| formula | symmetry | case | method | remark | result | lab value |
|---|---|---|---|---|---|---|
| Bf-titanium monoboride | - | - | rSCAN | - | cell volume per atom 10.6 Å^3/atom | TiB (Pnma): volume 10.67 Å³/atom (diffraction) |
| scandium monosulphide (ScS) | P6_3/mmc | - | r2SCAN meta-GGA | without LO-TO splitting | highest-frequency Γ mode without LO–TO splitting 312 cm⁻¹ | - |
| CaInAlGe2 | P3m1 | - | MACE-MPA-0 (machine-learned potential) | - | bulk modulus K 48 GPa | - |
| ordered W0.25Mo0.75N | P3m1 | - | optB88-vdW | - | near-Fermi-level density of states (DOS, window half-width ≈ 0.2 eV) 0.667 states/eV per atom | - |
| copper(I) dicyanamide (CuC2N3) | Cmcm | - | r²SCAN+D3(BJ) | without LO-TO splitting | highest-frequency Γ mode without LO–TO splitting 2404 cm⁻¹ | highest zone-centre phonon 2294 cm⁻¹ (powder, Raman and infrared spectroscopy) |
| ordered MoTa0.5Nb0.5C2 | Pmm2 | on the lattice of Ti2TaNbC4 | DFT (PBEsol) | - | near-Fermi-level density of states (DOS, window half-width ≈ 0.2 eV) 0.436 states/eV per atom | - |
| Ba2MgTe2I2 | I4/mmm | - | r2SCAN meta-GGA | - | electron band mass 0.37 m_0 | - |
| La3SbBiAs | C2/c | at 2 GPa | HISS+SOC | - | near-Fermi-level density of states (DOS, window half-width ≈ 0.4 eV) 0.116 states/eV per atom | - |
| Cu2Ti | Cmcm | - | BEEF-vdW | - | near-Fermi-level density of states (DOS, window half-width ≈ 0.2 eV) 0.623 states/eV per atom | - |
| Li3H3I2ClBr3 | Cm | +0.5% biaxial strain in the (001) plane | DFT (PBEsol) | - | lowest optical phonon frequency at Γ (imaginary shown as negative) 26.56 cm⁻¹; ε∞ (isotropic average) 3.220; directionally averaged long-wavelength refractive index 1.794 | - |
| AgGeP | R3m | on the lattice of NaGeP | TASK | - | near-Fermi-level density of states (DOS, window half-width ≈ 0.2 eV) 0.119 states/eV per atom | - |
| Cs2PtS2 | Immm | - | r2SCAN meta-GGA | - | low-frequency dielectric constant 9.0 | - |
| Pb2Fe2OS2F2 | I4/mmm | at 6 GPa | DFT (PBEsol) | - | cell volume per atom 14.5 Å^3/atom | - |
| Fr2BaCl4 | I4/mmm | - | rMS-RPBEl | - | calculated minimum direct band gap 5.164 eV | - |
| VWC | P31m | - | r2SCAN meta-GGA | - | phonon-induced electrical resistivity parallel to the basal plane at room temperature 41.89 μΩ-cm; phonon-limited electrical resistivity ρc at room temperature 32.36 μΩ-cm; λe-ph 0.589; electron mean free path λ (300 K) 3.377 nm | - |
| ordered LaCuSb0.5P0.5 | P-6m2 | - | r2SCAN meta-GGA | - | near-Fermi-level density of states (DOS, window half-width ≈ 0.2 eV) 0.749 states/eV per atom; free-carrier plasma energy averaged over all directions 3.054 eV; ħω_p,ab 3.457 eV; c-axis Drude plasma frequency 2.021 eV; direction-averaged resistivity scaling figure of merit (ρ0λ) 17.88 10⁻¹⁶ Ω m²; (ρλ)_ab 14.75 10⁻¹⁶ Ω m² | - |
| Cu2Co2PtMn | P4/mmm | - | DFT (PBEsol) | - | cell volume per atom 12.0 Å^3/atom | - |
| CrB-type yttrium monosilicide | Cmcm | +3% biaxial strain in the (100) plane, other dimensions held | DFT (PBEsol) | - | near-Fermi-level density of states (DOS, window half-width ≈ 0.2 eV) 0.579 states/eV per atom; ⟨vF⟩ 4.109 10⁵ m/s; strain energy per atom 25.32 meV/atom; average in-plane normal stress (+ tensile, − compressive) 5.924 GPa | - |
| KSrMg4 | F-43m | - | WC | - | formation energy per atom -0.01 eV per atom | - |
| BaZrAu2Ga2 | Amm2 | - | DFT (PBEsol) | - | cell volume per atom 22.4 Å^3/atom | - |
| potassium hexafluoroplatinate (K2PtF6) | Fm-3m | - | PET-MAD-S 1.6 (machine-learned potential) | - | lowest optical phonon frequency at Γ (imaginary shown as negative) 46.48 cm⁻¹ | - |
| ordered BaS0.25Se0.75 | Pmmm | - | DFT (PBEsol) | - | bulk modulus K 42 GPa | - |
| AgSn2 | Fm-3m | on the lattice of CuSn2 | HISS | - | lowest optical phonon frequency at Γ (imaginary shown as negative) 126.1 cm⁻¹ | - |
| FrOsF6 | R-3m | - | optB86b-vdW | doubtful: it includes the strain energy of another functional's geometry | formation energy per atom -2.19 eV per atom | - |